First-principles data

MnSc2S4Cl2 (I4/mmm); PBE; V/N 28.5 Å3/atom
InAlP2 (P3m1), -0.5% biaxial strain in the (0001) plane; PBE; relative change in the (0001) interplanar spacing 0.252 %
gallium selenide, atomically thin sheet, in the GaS lattice; PBEsol; conduction-band effective mass 0.65 m_0
iridium oxide (P4_2/mnm), uniaxial strain ε = -0.8% along [100]; PBE; lattice parameter c 3.191 angstrom; density 11.34 g/cm^3; mean nearest-neighbor separation 1.980 angstrom; shortest O–neighbor distance in the first coordination shell 1.980 angstrom; distance from O to its farthest first-shell neighbor 2.013 angstrom; mean transverse normal strain 0.334 % [lab value: unstrained IrO2 (P42/mnm): a = 4.498, c = 3.154 Å (powder, X-ray diffraction peak positions); unstrained IrO2 (tetragonal, P42/mnm): density = 11.66 g/cm³]
hexagonal indium nitride, [11-20]–[0001] shear strain: +2.25%; PBEsol (remark: without LO-TO splitting); highest-frequency Γ mode without LO–TO splitting 561 cm^-1 [lab value: InN (F-43m): highest zone-centre phonon = 457 cm⁻¹ (film, Raman scattering)]
RuMoN2 (R-3m), at 4 GPa; PBE+SOC; D(E) averaged from about 0.2 eV below to about 0.2 eV above EF 0.706 states/eV per atom; average band velocity magnitude at EF 4.443 10⁵ m/s
ordered TlCl0.5Br0.5 (R-3m); WC (remark: doubtful); harmonic mean of the directional hole effective masses 0.375 m_0
HfWC2 (R-3m), -1.2% biaxial strain in the (11-20) plane; PET-MAD-S 1.6 (machine-learned potential); strain energy Es 5.012 meV atom⁻¹; average in-plane stress (tensile positive) -6.167 GPa
GeSi3C3Sn (C2); PBEsol; calculated direct band gap 0.362 eV
ZrSn4S8Se2 (P3m1), +1.5% biaxial strain in the (0001) plane, other dimensions held; PET-OMat-S+D3(BJ) (machine-learned potential); strain energy Es 5.038 meV atom⁻¹; average in-plane stress (tensile positive) 2.224 GPa
InNaI2O6 (Pc), (001) plane strained biaxially by -1.5%; PBEsol; V/N 21.1 Å3/atom
InPO3 (R3m); optB88-vdW; calculated VBM–CBM gap 0.58 eV
NbWSiGe (Pmm2); PET-OMAD-S (machine-learned potential); bulk elastic modulus 175 GPa
CoAg intermetallic (P-6m2); SevenNet-0 (machine-learned potential); V/N 14.6 Å3/atom
CrNaOF3 (P2_1); PBE+U; ΔEf -2.65 eV per atom
cobalt platinum palladium silicide CoPtPd2Si4 (Pm), uniaxial strain ε = +2% along [010]; LDA; D(E) averaged from about 0.2 eV below to about 0.2 eV above EF 0.282 states/eV per atom
GeSi7 (P-43m); SCAN; lowest Γ-point phonon frequency excluding acoustic modes (imaginary reported as negative) 124.9 cm^-1
CoFePt2Ni4 (Pmmm); PBEsol; D(E) averaged from about 0.2 eV below to about 0.2 eV above EF 1.202 states/eV per atom; spin polarization around the Fermi energy -67.45 %; maximum local spin moment 2.961 Bohr magnetons
BiAlO3 (R3m), -2.4% biaxial strain in the (0001) plane; MACE-MPA-0 (machine-learned potential); strain energy Es 15.75 meV atom⁻¹; average in-plane stress (tensile positive) -9.455 GPa
tin lead sulfide SnPb3S4 (Pm); rev-vdW-DF2; ΔEf -0.64 eV per atom
cubic STO, (001) plane strained biaxially by +1.5%; PET-OMat-S (machine-learned potential); V/N 12.5 Å3/atom [lab value: unstrained SrTiO3 (Pm-3m): volume = 11.85 Å³/atom (diffraction)]
scandium tantalate (Cmc2_1), P = 15 GPa; r2SCAN; conduction-band effective mass 1.72 m_0
PbSb2O6 (R3); PBEsol; Debye temperature (elastic) 267.6 K
Li2O (Pn-3m); MACE-MPA-0 (machine-learned potential); V/N 12.7 Å3/atom [lab value: Li2O (Fm-3m): volume = 8.22 Å³/atom (diffraction)]
calcium sulfate (F-43m), P = 1 GPa; PBEsol0; calculated direct band gap 7.564 eV
Ag2InGaO4 (P2/m); PBEsol; V/N 13.2 Å3/atom
Co3Cu3Sn2 intermetallic (Pmm2); PBEsol; unit cell dimension a 4.244 angstrom; b lattice parameter 5.334 angstrom; lattice parameter c 4.559 angstrom; density 9.732 g/cm^3; mean nearest-neighbor separation 2.550 angstrom
scandium yttrium nitride Sc5YN6 (P4/mmm); PBEsol; c44 156.1 GPa; Poisson's ratio (Voigt–Reuss–Hill average) 0.195; aggregate compressional wave velocity VP 9.301 km s⁻¹; transverse wave speed cT in a polycrystalline solid 5.726 km s⁻¹; Debye temperature (elastic) 827.0 K
ordered GaSb0.75As0.25 (P3m1); PBEsol; D(E) averaged from about 0.2 eV below to about 0.2 eV above EF 0.043 states/eV per atom
rubidium titanium fluoride Rb3TiF7 (P4/mbm); rSCAN; calculated VBM–CBM gap 3.72 eV
NdFe2BAs (Cmcm); PBE; ΔEf -0.40 eV per atom
GaAlO3 (I4/mcm); MACE-MPA-0 (machine-learned potential); V/N 9.6 Å3/atom